Compound & Space group & System & Theory & Remark & Result & experiment \\
\hline
triclinic Mg₃Al₃N₅ & #1 & start: r²SCAN & GW (G₀W₀@r2SCAN) & - & calculated band gap 4.38 eV & - \\
monoclinic Ni₃Fe₅AlCr₃O₁₅N & #8 & - & r2SCAN meta-GGA & - & ΔEf -1.85 eV per atom & - \\
rhombohedral Co₃Cu₅ & #166 & double counting: fixed, bands: r2scan, kelvin: 600 & r2SCAN+DMFT at 600 K with a fixed double counting & - & minimum of the magnetic-ion character at the VBM and at the CBM (DMFT, 0 if gapless or if the gap is set by a wide band) 0.00 % & - \\
AuSi & Cmcm & no spin & r2SCAN meta-GGA & - & V/N 19.4 A^3/atom & - \\
CdCl2-type NiCl₂ & #166 & - & r2SCAN+U+rVV10 & - & theoretical density 3.60 g cm⁻³; energy above the lowest-energy combination of other phases -432 meV per atom & density 3.55 g/cm³ (hexagonal, 298 K) \\
trigonal BaNi₃Ir₂O₁₂(10-12) surface & #147 & - & r2SCAN meta-GGA & - & surface energy σ 0.95 J/m^2 & - \\
orthorhombic Sb₂SiSe₅ & #36 & - & r2SCAN+rVV10 & - & V/N 30.5 A^3/atom & - \\
ScV4Pt5 & P4/m & (100) surface & DFT (PBEsol) & - & surface energy σ 2.64 J/m^2 & - \\
cubic PrTh₃(110) surface & #221 & - & r2SCAN meta-GGA & - & vacuum work function 3.05 eV & - \\
monoclinic LaNbO₄ & #14 & - & r2SCANh & - & calculated minimum direct energy gap 4.82 eV; theoretical density 5.76 g cm⁻³; energy above the lowest-energy combination of other phases 94 meV per atom & LaNbO4 (C2/c): optical gap 4.35 eV (from a fit that allows for excitons, at an unstated temperature, by diffuse reflectance, on a powder); LaNbO4 (monoclinic, C2/c): density 5.906 g/cm³ (powder, X-ray density, XRD unit cell) \\
tetragonal Fe₂GaO₄ & #91 & element: Fe & PBEsol+U+V & - & mean U_LR 6.80 eV; average intersite interaction V with the ligands from linear-response theory 1.00 eV; d-projected weight at the valence-band maximum (VBM) within PBEsol+U+V 23 % & - \\
monoclinic Cu₂ZrO₅ & #14 & - & r2SCAN meta-GGA & - & V/N 11.2 A^3/atom & - \\
tetragonal La₂NbO₄ & #123 & - & r2SCAN meta-GGA & the magnetic order is undecided & magnetic moment 0.02 μ_B/atom & - \\
hexagonal FeSc₂Ga₂O₆N & #186 & - & r2SCAN+U & - & ΔEf -2.51 eV per atom & - \\
orthorhombic NiTe₂(010) surface & #58 & spin polarisation off & r2SCAN+rVV10 & - & surface energy σ 0.35 J/m^2 & - \\
monoclinic Sn₂VO₃(BO₃) & #4 & - & r2SCAN+rVV10 & - & theoretical density 5.02 g cm⁻³; energy above the lowest-energy combination of other phases 97 meV per atom; cohesive energy 5.65 eV per atom & - \\